BiSbSe$_{3}$ (R3m, No. 160), two-dimensional (2D) nanosheet, 3 layers by r2SCAN (remark: doubtful: it includes the strain energy of another functional's geometry) -> cleavage energy E$_{cl}$ 0.0 J/m²
Co$_{4}$NiSi$_{10}$ (P-1, No. 2), Au replacing Co (AuCo) (site 2 of 2), 1 in 8 by r2SCAN+rVV10 (remark: doubtful: it includes the strain energy of another functional's geometry) -> substitution energy 2.1 eV
Ti$_{2}$NbTa$_{2}$C$_{5}$ (R3m, No. 160) by PBE -> density of states N(E) averaged over approximately E$_{F}$ ± 0.4 eV 0.307 states/eV per atom
TiTaSi$_{2}$ (P-6m2, No. 187), (11-20) face, 5.8 Å film by PBEsol -> density of states N(E) averaged over approximately E$_{F}$ ± 0.2 eV 0.777 states/eV per atom
Hf$_{3}$Mo$_{2}$WC$_{3}$N$_{3}$ (P31m, No. 157) by PBEsol -> ΔE$_{f}$ -0.7 eV per atom
BiSb$_{3}$Se$_{3}$Te$_{3}$ (Cm, No. 8), Ti replacing Sb (TiSb) (site 1 of 3), 1 in 9 by PBE+D3(BJ) -> substitution energy -1.3 eV
NbWS2Se2 (P-6m2) by SCAN (remark: doubtful) -> density of states N(E) averaged over approximately E$_{F}$ ± 0.4 eV 0.398 states/eV per atom
PdGa$_{5}$ (I4/mcm, No. 140), Co replacing Pd (CoPd), 1 in 4 by PBEsol -> cell length a 6.347 Å, length of lattice vector c 9.880 Å, average distance from the dopant site to its 10 nearest neighbors 2.546 Å, relative variation of the volume per atom -2.230 %
NbP (niobium monophosphide) (I4$_{1}$md, No. 109), (110) face, 4.7 Å film by HSE06 -> E$_{vac}$ − E$_{F}$ 4.6 eV
CdHgSSe (R3m, No. 160), (11-20) face, 6.4 Å film by PET-OMat-S (machine-learned potential) -> specific surface energy 0.2 J/m²
BaSnGe$_{2}$ (Cmcm, No. 63) by PET-OMAD-S (machine-learned potential) -> ΔE$_{f}$ -0.4 eV per atom
InAu$_{2}$Bi (P-6m2, No. 187) by PET-OMAD-S (machine-learned potential) -> C44 20.67 GPa, isotropic Poisson ratio (VRH) 0.402
cubic perovskite rubidium trifluorozincate, Al replacing Zn (AlZn), 1 in 8 by PBEsol (remark: doubtful) -> substitution energy -2.3 eV
GaAlNP (R3m, No. 160) by r2SCAN -> density of states N(E) averaged over approximately E$_{F}$ ± 0.2 eV 0.117 states/eV per atom
Pb$_{2}$O$_{3}$ (dilead trioxide) (Cmcm, No. 63), (010) face, 16.6 Å film by vdW-DF2 (remark: doubtful: it includes the strain energy of another functional's geometry) -> specific surface energy 0.7 J/m²
ScTaO4 (I-4m2), F substituting for O (next to 1 Sc and 2 Ta), 25% F by r2SCAN (remark: doubtful) -> length of lattice vector c 10.22 Å
orthorhombic ZnGeN2 (Pna21) by MACE-MPA-0 (machine-learned potential) -> atomic volume 12 Å³ per atom; vs measured: volume 11.40 Å³/atom (diffraction)
InAl$_{3}$C$_{3}$ (P-6m2, No. 187), neutral Al self-interstitial (Al$_\text{i}$), 28-atom cell by r2SCAN -> density of states N(E) averaged over approximately E$_{F}$ ± 0.4 eV 0.124 states/eV per atom
PbSe (lead monoselenide), (001) surface slab, about 9 Å thick, with Sr for the outermost Pb by revPBE -> VBM depth below vacuum 4.0 eV
ThGeO4 (I41/a) by HSE06 -> calculated smallest direct gap 6.117 eV
Cs$_{2}$PbGeI$_{4}$Br$_{2}$ (I4/mmm, No. 139) by PBEsol -> atomic volume 41 Å³ per atom
Ca$_{2}$FeO$_{3}$Cl (P4/nmm, No. 129) by r2SCAN+rVV10 -> net magnetic moment μ 0.7 μ_B/atom
MgCd4HgSe4S2 (Cm) by AM05 -> electron band mass 0.09 m_e
corundum V2O3 (R-3c) by PBEsol -> atomic volume 9 Å³ per atom; vs measured: volume 9.91 Å³/atom (diffraction)
MgNi$_{2}$O$_{4}$ (I4$_{1}$/a, No. 88) by mBJ -> net magnetic moment μ 0.3 μ_B/atom
LiIr (P-6m2, No. 187), Co replacing Ir (CoIr), 1 in 18 by PBEsol -> density of states N(E) averaged over approximately E$_{F}$ ± 0.4 eV 0.621 states/eV per atom, spin polarization near the Fermi level -5.67 %, net spin magnetic moment per cell 1.531 μ_B, largest local spin magnetic moment μ$_{spin}$ 1.253 μ_B
GaAlO3 (R3c), (11-20) surface, 4.9 Å film by PBE+D3 -> conduction band minimum below the vacuum level 4.8 eV
Ag (C2/m), (100) surface, 8.8 Å film by SCC-DFTB (tight binding) -> specific surface energy 1.2 J/m²; vs measured: Ag (Fm-3m): mean surface energy 1.14 J/m²
ZnGeCSe (R3m) by PBE -> ΔE$_{f}$ 0.2 eV per atom
HfNi$_{2}$Si$_{2}$ (I4/mmm, No. 139), (100) face, 5.6 Å film by PBEsol -> average nearest-neighbor distance 2.327 Å, slab thickness between the outermost nuclei 4.173 Å, shortest interatomic distance 2.179 Å
Al$_{2}$SeS (Pmn2$_{1}$, No. 31), (100) face, 9.4 Å film by r2SCAN -> conduction band minimum below the vacuum level 4.1 eV
GeSi$_{3}$ (P3m1, No. 156) by PBE0@PBE -> calculated smallest direct gap 1.852 eV